Computed values

Li13Pd3 in C2/m by DFT (r2SCAN) → density ρ 2.72 g/cm^3, energy above the lowest-energy combination of other phases 11 meV atom⁻¹, cohesive energy E_c 2.25 eV atom⁻¹, electronic DOS g(E_F) 0.28 per eV per atom
KLiSi2 in C2/c by DFT (r2SCAN) → formation energy from the elements -0.15 eV atom⁻¹
chromium(II) orthosilicate (Cr₂SiO₄) in I4̄2m by r²SCAN+U → mean atomic volume 11.8 Å³/atom; vs experiment: Cr2SiO4 (Fddd): volume 10.89 Å³/atom (diffraction)
Cl₆Cs₂Sb in Fm3̄m by r²SCAN+rVV10 → density ρ 3.66 g/cm^3, energy above the lowest-energy combination of other phases -23 meV atom⁻¹, cohesive energy E_c 3.06 eV atom⁻¹, electronic DOS g(E_F) 0.47 per eV per atom
GeHgSe₄Zn in I4̄ by hybrid DFT (HSE06) → calculated energy band gap 1.59 eV
HfNi₉Ti₂ in P4/mmm by DFT (r2SCAN) → formation energy from the elements -0.45 eV atom⁻¹
CeIrSi3 in I4mm by DFT (r2SCAN) → density ρ 7.84 g/cm^3, electronic DOS g(E_F) 0.37 per eV per atom
FeLiPd₂ in Fm3̄m by DFT (PBE) → maximum local magnetic moment 3.23 μ_B, magnetization 0.79 T, abs(P(E_F)) 73 %, energy change from FM to the most stable non-FM ordering 37 meV per magnetic atom
B₄CeRe₅ in P2/m by DFT (r2SCAN) → mean atomic volume 12.9 Å³/atom
α-BiB3O6 in C2 by r²SCAN with spin-orbit coupling → Rashba coupling strength α_R at the bottom of the conduction band in r2SCAN 0.69 eV Å, r²SCAN single-axis weight of the spin polarisation at the bottom of the conduction band 58 %, overall uniaxial spin fraction at the conduction band minimum in r²SCAN 56 %, valley splitting energy at the top of the valence band with the r2SCAN meta-GGA 0.000 meV
Ba2ScRuO6 in Fm-3m, bands: r2scan by constrained RPA (on r²SCAN's bands without spin) → constrained-RPA on-site interaction U for the frontier d manifold 2.5 eV, cRPA Hund's coupling J for the frontier d bands 0.21 eV, U_cRPA/W for the frontier d states 2.05, interionic electron-transfer cost normalised to the hopping-induced spread of the orbitals 2.74
Ba₂(OH)₄·3H₂O in Pm by r²SCAN+rVV10 → mean atomic volume 10.3 Å³/atom
lead metagermanate (PbGeO₃) in Pm3̄m by DFT (r2SCAN) → shear modulus of elasticity 120 GPa, Young's modulus 298 GPa
BaGdCuTe3 in Cmcm by DFT (r2SCAN) → density ρ 6.42 g/cm^3, cohesive energy E_c 4.26 eV atom⁻¹
AuGa₂SiSr in I4mm by DFT (PBE) → density ρ 7.09 g/cm^3, energy above the lowest-energy combination of other phases -12 meV atom⁻¹, cohesive energy E_c 3.39 eV atom⁻¹, electronic DOS g(E_F) 0.35 per eV per atom
EuYbPCl in R3m by DFT (r2SCAN) → incompressibility 38 GPa
Cr₂FeLiO₈ in P4̄ by PBE0 → mean atomic volume 21.4 Å³/atom
Al₂MgSbSe₄ in P3̄m1 by r²SCAN+rVV10 → density ρ 4.20 g/cm^3, cohesive energy E_c 3.83 eV atom⁻¹
CsO₃Pa in Pm3̄m by hybrid DFT (HSE06) → calculated minimum vertical gap between the valence and conduction bands 4.93 eV
Ir₃La₂PtSi₄ in P4̄m2 by DFT (PBE) → incompressibility 146 GPa
rubidium tetrachlorochromate(II) (Rb₂CrCl₄) in I4/mmm by r²SCAN+rVV10 → calculated energy band gap 2.64 eV
Cl₃PSr₃ in Pm3̄m by r²SCAN+rVV10 → magnetic moment per atom 0.00 μB per atom
TiO2 in P-3m1 by r²SCAN+rVV10 → density ρ 3.84 g/cm^3, cohesive energy E_c 6.74 eV atom⁻¹; vs experiment: TiO2 (phase not stated): cohesive energy 1913 kJ/mol (standard enthalpy of atomisation at 298 K); TiO2 (tetragonal): density 4.25 g/cm³ (theoretical (fully dense))
Cs2In3Br9 in P-3m1 by r²SCAN+rVV10 → mean atomic volume 33.2 Å³/atom
V5O6 in C2/m by r²SCAN+U → formation energy from the elements -2.29 eV atom⁻¹
LuPbRh in P6̄2m, ISPIN = 1 by DFT (r2SCAN) → incompressibility 112 GPa
KLi₃S₂ in P4/nmm, gap: HSE06, wavelength: 589, thickness: 500 by an independent-particle absorption spectrum (r²SCAN+rVV10, shifted to HSE06's gap) → reciprocal dispersive power 24.7
FeMnPt₂ in I4/mmm by r²SCAN+rVV10 → maximum local magnetic moment 3.94 μ_B, magnetization 0.11 T, abs(P(E_F)) 27 %, energy change from FM to the most stable non-FM ordering -147 meV per magnetic atom
CsF₃Fe in P4/mmm by DFT (r2SCAN) → calculated energy band gap 1.30 eV
Cs₂H₆Si in Fm3̄m by hybrid DFT (HSE06) → calculated minimum vertical gap between the valence and conduction bands 3.80 eV
alpha-diplatinum silicide by DFT (r2SCAN) → calculated energy band gap 0.00 eV
BV₃ in Cmcm by DFT (PBE) → calculated energy band gap 0.00 eV